| Crystal | Space group | Case | Functional | Remark | Result | lab value |
|---|---|---|---|---|---|---|
| Sr2SiS4 | P21, #4 | - | r²SCAN | - | magnetization M 0.00 Bohr magnetons per atom | - |
| NaTl | Fd-3m | - | r²SCAN | - | formation enthalpy -0.17 eV per atom | formation enthalpy = -37.6 kJ/mol (B32) |
| AuClF | I-42d | - | HSE06 | - | calculated minimum direct band gap 2.49 eV | - |
| LiFeSi2O6 | C2/c, #15 | - | r2SCAN+U | - | largest local moment 3.99 Bohr magnetons; volume magnetization μ0M 0.00 T; energy of the lowest non-ferromagnetic order relative to the ferromagnetic state -7 meV per magnetic atom | - |
| chromium vanadium chloride CrVCl4 | C2/c, #15 | - | r2SCAN+U+rVV10 | - | mass density 3.04 g/cc | - |
| tungsten nickel arsenide W2Ni3As | P63/mmc, #194 | - | r²SCAN | - | formation enthalpy -0.07 eV per atom | - |
| TlOF | Pca21, #29 | - | r²SCAN | - | formation enthalpy -1.35 eV per atom | - |
| magnesium chromium oxide Mg2CrO4 | Fd-3m, #227 | - | PBE | - | magnetization M 0.00 Bohr magnetons per atom | - |
| cubic perovskite SrFeO3 | Pm-3m | - | r²SCAN | - | magnetization M 0.78 Bohr magnetons per atom | saturation moment per atom = 0.7 μB (in a saturating field, 4 K, pulsed-field magnetization along [111]) |
| calcium yttrium ruthenium oxide CaYRu2O6 | Amm2, #38 | - | r²SCAN | - | average volume per atom 11.1 Å³/atom | - |
| vanadium rhenium nitride V5ReN4 | P-6m2, #187 | - | r²SCAN | - | average volume per atom 9.7 Å³/atom | - |
| PaUHf | P63/mmc | - | r²SCAN | - | mass density 15.89 g/cc; energy of cohesion 6.04 eV per atom; Fermi-level density of states 0.662 per eV per atom | - |
| NaMgSb | P4/nmm | - | HSEsol | - | average volume per atom 26.9 Å³/atom | volume = 27.57 Å³/atom (diffraction) |
| MgIr5Zn2B2 | Cmmm | - | r²SCAN | - | mass density 14.44 g/cc; E_compound − E_competing phases 35 meV/atom; energy of cohesion 5.63 eV per atom; Fermi-level density of states 0.37 per eV per atom | - |
| rubidium sodium barium chloride RbNaBa2Cl6 | Fm-3m, #225 | - | PBEsol | - | mass density 3.23 g/cc | - |
| barium magnesium titanium sulfide BaMgTiS4 | I-4, #82 | - | PBE | - | magnetization M 0.00 Bohr magnetons per atom | - |
| cesium cobalt iron oxide CsCoFeO4 | I-4, #82 | transition: Curie | r2SCAN+U fit to orders, Monte Carlo | - | TC (energy-mapping method) 1500 K | - |
| yttrium hydride Y2H3 | F-43m, #216 | - | r²SCAN | - | formation enthalpy -0.67 eV per atom | - |
| mercury hafnium iodide Hg2HfI6 | R-3, #148 | - | HSE06 | - | calculated band gap Eg 2.59 eV | - |
| CsPbIO6 | P312 | - | an optimally tuned hybrid with spin-orbit coupling | - | calculated band gap Eg 4.12 eV | - |
| Li3AsO4 | I-42m | - | the RPA on the volume (on PBEsol's orbitals) | - | RPA equilibrium volume 10.43 Å³/atom | - |
| Mn2Be17 intermetallic | P-6m2, #187 | - | r²SCAN | - | magnetization M 0.00 Bohr magnetons per atom | - |
| EuCd2 intermetallic | Imma, #74 | - | r²SCAN | - | shear modulus μ 13.7 GPa; Young's modulus 37 GPa | - |
| copper aluminum chloride CuAl2Cl8 | P21/c, #14 | - | r2SCAN+rVV10 | the magnetic order is undecided | largest local moment 0.58 Bohr magnetons; volume magnetization μ0M 0.04 T | - |
| Zr2Br3Cl3 | P-62m, #189 | - | r2SCAN+rVV10 | - | mass density 3.80 g/cc; E_compound − E_competing phases 11 meV/atom; energy of cohesion 4.39 eV per atom | - |
| lanthanum iridium carbide LaIrC2 | P41, #76 | - | r²SCAN | - | formation enthalpy -0.42 eV per atom | - |
| Na2Li3B5O10 | P21/c, #14 | - | HSE06 | - | calculated minimum direct band gap 7.09 eV | - |
| potassium rhenium fluoride K2ReF6 | Fm-3m, #225 | - | r²SCAN | - | formation enthalpy -2.73 eV per atom | - |
| barium lead vanadium oxide Ba3Pb3V4O16 | P1, #1 | - | r²SCAN | - | mass density 6.14 g/cc; E_compound − E_competing phases 15 meV/atom; energy of cohesion 5.62 eV per atom | - |
| Rb5I3BrCl | Imm2, #44 | - | r2SCAN+rVV10 | - | average volume per atom 44.2 Å³/atom | - |
| lanthanum nickel antimonide LaNiSb | P63/mmc, #194 | - | r2SCAN+rVV10 | - | mass density 7.52 g/cc; E_compound − E_competing phases 45 meV/atom; energy of cohesion 4.95 eV per atom; Fermi-level density of states 0.33 per eV per atom | - |
| monazite-type PbSeO4 | - | - | HSE06 | - | average volume per atom 15.4 Å³/atom | volume = 14.95 Å³/atom (diffraction) |